DFT results

* Li2Pd3B [P4332]: rVV10 longitudinal acoustic velocity (v_L) 4.66 km s⁻¹, transverse acoustic velocity 2.02 km s⁻¹, Debye temp. 281 K; vs experiment: Debye temperature 228 K (calorimetric, specific heat)
* alpha-BeCl₂ [Ibam]: BEEF-vdW computed minimum direct band gap 6.72 eV
* L12 NbRh₃: vdW-DF2 elastic constant C33 318 GPa, elastic constant C44 140 GPa, elastic constant C66 140 GPa
* InNbO4 [P2/c]: SCAN elastic constant C33 290 GPa, elastic constant C44 73.6 GPa, elastic constant C66 65.0 GPa
* monoclinic CsH₂PO₄ [P2₁/m]: PBE0 incompressibility 22 GPa
* trigonal Ba₃NiTa₂O₉ [P-3m1]: BLYP lattice constant a 5.870 angstrom, c 7.224 angstrom; vs experiment: a = 5.755, c = 7.075 Å (diffraction)
* orthorhombic PbAlO(BO₃) [Pnma]: vdW-DF2 orientation-averaged shear modulus G 43.3 GPa, polycrystalline elastic modulus E 109 GPa, ν (polycrystalline) 0.255, elastic constant C11 73.3 GPa, elastic constant C12 30.4 GPa, elastic constant C13 76.4 GPa
* orthorhombic Th₂S₃ [Pnma]: MACE-MPA-0 (a learned potential that was trained on PBE), at its own relaxed structure and not DFT's formation energy per atom -1.95 eV/atom; vs experiment: formation enthalpy -258.6 kcal/mol (298 K, solution calorimetry)